Computed values

| Formula | Space group | System | Functional | Remark | Result | lab value |
|---|---|---|---|---|---|---|
| AuSbS2 (100) | P-1 | 10.7 Å film | HSE12 | - | conduction band minimum below the vacuum level 3.93 eV | - |
| perovskite TiGdO3 | - | - | DFT (PBEsol) | doubtful | unit-cell parameter a 5.619 Å; lattice parameter b 7.642 Å; c-axis lattice parameter 5.340 Å; calculated density 7.332 g/cm3; average distance from each atom to its closest neighbor 2.062 Å; separation of the closest pair of atoms 1.994 Å | a = 5.701, b = 7.674, c = 5.403 Å (290 K, X-ray diffraction, on the paper's own axes) |
| bismuth(I) iodide | P-1 | neutral I vacancy (V_I) (site 3 of 4), 32-atom cell | r²SCAN+D3(BJ) | - | average nearest-neighbor outward relaxation at the defect site -0.123 Å; largest atomic shift in the host crystal 0.453 Å | - |
| AZTS | Pmc2_1 | - | PET-OMat-S (machine-learned potential) | - | Debye temperature ΘD from the average sound velocity 216.6 K | - |